Computed values

orthorhombic RbSbO3 (space group Cmmm, no. 65); r2SCAN+rVV10; volume per atom 13.6 Å3/atom
orthorhombic intermetallic MgHg2 (space group Pnma, no. 62); r²SCAN; volume per atom 21.9 Å3/atom; vs measured: MgHg2 (I4/mmm): volume = 21.60 Å³/atom (diffraction)
cubic intermetallic MgZrAu2 (space group Fm-3m, no. 225); r²SCAN; volume per atom 18.7 Å3/atom
orthorhombic ordered MnSe0.5S0.5 (space group Cmc2_1, no. 36); r2SCAN+rVV10; volume per atom 22.5 Å3/atom
ferroelectric alpha-K2ZnBr4 (space group P21); HSEsol; volume per atom 34.4 Å3/atom; vs measured: volume = 32.63 Å³/atom (144 K, diffraction)
tetragonal Bi2O2Se (space group I4/mmm, no. 139); GGA-PBE; volume per atom 19.1 Å3/atom; vs measured: volume = 18.49 Å³/atom (diffraction)
tetragonal CuVSe2 (copper vanadium selenide) (space group I-42d, no. 122); r2SCAN+rVV10; volume per atom 21.7 Å3/atom
Gd6InSn (space group Fm-3m); r²SCAN; volume per atom 29.1 Å3/atom
InCrF3 (space group I4/mcm); r2SCAN+U; volume per atom 15.3 Å3/atom
rhombohedral Li8SnO6 (lithium tin oxide) (space group R-3, no. 148); GGA-PBE; volume per atom 9.0 Å3/atom; vs measured: volume = 8.77 Å³/atom (diffraction)
Ag2HgI4 (space group I-4); r2SCAN+D4; volume per atom 37.0 Å3/atom; vs measured: volume = 36.01 Å³/atom (diffraction)
orthorhombic Sc3Fe4AlGe (scandium iron aluminum germanide) (space group I2_12_12_1, no. 24); r²SCAN; volume per atom 15.5 Å3/atom
monoclinic LiMnFeO4 (lithium manganese iron oxide) (space group Cm, no. 8); r2SCAN+U; volume per atom 9.9 Å3/atom
orthorhombic CeRhSi2 (cerium rhodium silicide) (space group Cmcm, no. 63); r²SCAN; volume per atom 18.5 Å3/atom
tetragonal Li3FeF5 (lithium iron fluoride) (space group I4_1, no. 80); r2SCAN+U; volume per atom 9.9 Å3/atom
monoclinic AgVF4 (silver vanadium fluoride) (space group P2_1/c, no. 14); r2SCAN+U; volume per atom 13.6 Å3/atom
orthorhombic intermetallic FeCo2 (space group Pnma, no. 62); GGA-PBE; volume per atom 11.3 Å3/atom
half-Heusler TaRuSb; r²SCAN; volume per atom 19.4 Å3/atom
monoclinic NaFe5O8 (sodium iron oxide) (space group C2/m, no. 12); r2SCAN+U; volume per atom 10.9 Å3/atom
C2NS2Cl3 (space group P-1); r2SCAN+D3; volume per atom 19.9 Å3/atom; vs measured: C2NS2Cl3 (P212121): volume = 20.87 Å³/atom (193 K, diffraction)
orthorhombic Li2CuO2 (lithium copper oxide) (space group Immm, no. 71); r²SCAN; volume per atom 9.7 Å3/atom; vs measured: volume = 9.85 Å³/atom (diffraction)
LuScFe3Co (space group P213); r²SCAN; volume per atom 14.9 Å3/atom
monoclinic Al2Se3 (aluminum selenide) (space group Cc, no. 9); r2SCAN+rVV10; volume per atom 24.8 Å3/atom; vs measured: volume = 24.63 Å³/atom (diffraction)
RbKBr (space group P3m1); r2SCAN+rVV10; volume per atom 52.4 Å3/atom
rhombohedral Tl3SbS3 (space group R3m, no. 160); GGA-PBE; volume per atom 30.4 Å3/atom
Na5Au4O8F (space group C2/m); r²SCAN; volume per atom 13.2 Å3/atom
monoclinic TlY2F7 (thallium yttrium fluoride) (space group C2/m, no. 12); GGA-PBE; volume per atom 14.4 Å3/atom
Lu2HgF8 (space group Ama2); HSE06; volume per atom 16.4 Å3/atom
tetragonal LaCo2Ni2B4 (lanthanum cobalt nickel boride) (space group P4_2, no. 77); GGA-PBE; volume per atom 10.9 Å3/atom
monoclinic Na2Zn2O3 (sodium zinc oxide) (space group P2_1/c, no. 14); GGA-PBE; volume per atom 13.3 Å3/atom; vs measured: volume = 12.91 Å³/atom (diffraction)
PrAlO3 (space group R-3c); GGA-PBE; volume per atom 11.0 Å3/atom; vs measured: volume = 10.78 Å³/atom (diffraction)
cubic intermetallic Ta3WRe4 (space group Im-3m, no. 229); GGA-PBE; volume per atom 16.2 Å3/atom